Q: What does PET-OMat-S (machine-learned potential) give for cobalt aluminide (CoAl) [P-6m2]?
A: The atomic volume is 12.3 Å³ per atom.

Task: estimate the rev-vdW-DF2 result for GaGe2SbTe5 [P3m1].
Answer: near-Fermi-level density of states (DOS, window half-width ≈ 0.2 eV) 0.305 states/eV per atom

Task: estimate the LAK result for Ba2BiTaO6 [P4/mmm] (at 12 GPa).
Answer: computed E_gap 0.00 eV
When Ba2BiTaO6 (R-3) is measured, the band gap is 3.2 eV (film, 40 nm, optical absorption).

Task: estimate the r²SCAN result for beta-magnesium arsenide [P-3m1].
Answer: atomic volume 21.1 Å³ per atom
Experiment gives Mg3As2 (Pn-3m) a volume of 22.70 Å³/atom (diffraction).